crystal	symmetry	system	experiment	functional	remark	result
ordered MgSn0.5Ge0.5O3	#146	-	-	DFT (PBEsol)	-	calculated band gap 2.57 eV
beta-MnO2	-	-1.5% equibiaxial strain in (100)	unstrained MnO2 (pyrolusite, P42/mnm): band gap = 0.25 eV	r2SCAN+rVV10	-	calculated band gap 0.35 eV
Sb2SeTe2	-	atomically thin sheet, in-plane ε_xx = ε_yy = +2.25%	-	DFT (PBE)	-	hole mass (harmonic mean over directions) 0.698 m_e
SnCdSSe	-	atomically thin sheet	-	DFT (PBE)	doubtful: it relaxed to a cell whose proportions differ from the given one's by over 8%	electron affinity 3.72 eV
AgTiCo6C2	#123	lattice parameters set to MgTiCo6C2 values	-	DFT (r2SCAN)	-	density of states within about 0.2 eV of the Fermi level 0.524 states/eV per atom; spin polarisation near the Fermi level -16.75 %; largest spin moment on one atom 1.538 μB
Ba4Co6SeO16	#42	-	-	PBE+U	-	lattice constant a 14.09 Å; lattice constant b 14.09 Å; lattice constant c 9.979 Å
lacunar spinel Mo4AlS8	#216	-	-	DFT (PBE)	doubtful: the average over energy may be far from the value at the Fermi level itself, and can even change the other way	density of states within about 0.4 eV of the Fermi level 0.372 states/eV per atom
CuMoP2S6	#5	-	-	rev-vdW-DF2	-	energy of formation -0.34 eV/atom
calcite-type ScBO3	R-3c	-2% biaxial strain in the (11-20) plane	unstrained ScBO3 (G0_1 type, R-3c): a = 4.76, c = 15.3 Å; unstrained ScBO3 (calcite type, R-3c): density = 3.45 g/cm³	DFT (PBE)	-	lattice constant a 4.747 Å; lattice constant c 15.16 Å; density 3.436 g/cm³; mean distance to the nearest neighbour 1.529 Å; shortest distance from B to its first shell of neighbours 1.383 Å; longest distance from B to its first shell of neighbours 1.387 Å
AlN	Fm-3m	-	AlN (F-43m): highest zone-centre phonon = 646 cm⁻¹ (film, infrared spectroscopic ellipsometry)	SevenNet-l3i5 (machine-learned potential)	without LO-TO splitting	top optical phonon 383 cm-1
CuFeP2O7	#5	-	-	DFT (PBEsol)	-	calculated band gap 0.00 eV
ordered TiCl1.5Br1.5	-	atomically thin sheet	-	DFT-LDA	without LO-TO splitting	top optical phonon 367 cm-1
ordered Sn0.5Ge0.5Se	#8	-	-	GW (G0W0 from PBE)	doubtful: the gap is so narrow that the bands may be crossed or inverted	calculated smallest direct gap 0.045 eV
orthorhombic MgGeN2	#33	-	-	PET-OMat-S (machine-learned potential)	-	volume 12.1 Å³/atom
Na4PNF2	#156	-	-	SevenNet-l3i5 (machine-learned potential)	-	volume 16.4 Å³/atom
Ni5Pd3	#139	-	-	MACE-MPA-0 (machine-learned potential)	-	elastic constant C44 117.2 GPa
TiAl3	#139	lattice parameters set to ZrAl3 values	-	DFT (r2SCAN)	-	mean distance to the nearest neighbour 2.828 Å; mean distance from the Ti site to its 12 nearest neighbours 2.901 Å
ordered NaTa0.5Nb0.5O3	#148	-	-	DFT (PBE)	-	energy of formation -2.60 eV/atom
AuCuSn8	#21	-0.5% equibiaxial strain in (001)	-	DFT (PBE)	-	calculated band gap 0.00 eV
YInN2	C2/m	+2% uniaxial strain along [100]	-	MACE-MPA-0 (machine-learned potential)	-	volume 14.1 Å³/atom
GeSb2Te4	#160	uniaxial [1-100] strain of -1.5%	-	vdW-DF-C09	doubtful: the gap is so narrow that the bands may be crossed or inverted	calculated band gap 0.14 eV
Zn3N2O8	#14	-	-	DFT (PBEsol)	-	mean electron mass 0.40 m_e
ordered InSe0.75S0.25	#160	under biaxial strain of -2.4% in the (0001) plane, other dimensions fixed	-	PBE+D3(BJ)	doubtful	energy relative to the unstrained cell 9.644 meV/atom
Cd2AsI	#187	-	-	DFT-LDA	-	volume 25.8 Å³/atom
Sn2SO	-	atomically thin sheet, in-plane ε_xx = ε_yy = +2%	-	PBE+D3(BJ)	doubtful	ionization energy 5.12 eV
GdY2N3	#164	-	-	MACE-MPA-0 (machine-learned potential)	-	energy of formation -1.71 eV/atom
Ge3Si5	Pmm2	-	-	hybrid DFT (HSE06)	-	calculated band gap 1.07 eV
AuCu2Sn3	#8	+0.75% equibiaxial strain in (001)	-	MACE-MPA-0 (machine-learned potential)	-	energy relative to the unstrained cell 0.614 meV/atom; mean in-plane stress, positive in tension 0.618 GPa
Sr2HfPbO6	#123	-	-	DFT (PBEsol)	-	shear modulus (Hill average) 80.81 GPa; Young's modulus (Hill average) 205.5 GPa; elastic constant C11 305.2 GPa; elastic constant C12 71.90 GPa; elastic constant C13 73.95 GPa
CdHgSnSe4	#82	-	-	GLLB-SC	-	mean electron mass 0.09 m_e
TiFeSb	F-43m	-	-	rSCAN	doubtful	net moment 0.33 μB/atom
CaHgAs	#194	-	-	DFT (PBE)	-	energy of formation -0.52 eV/atom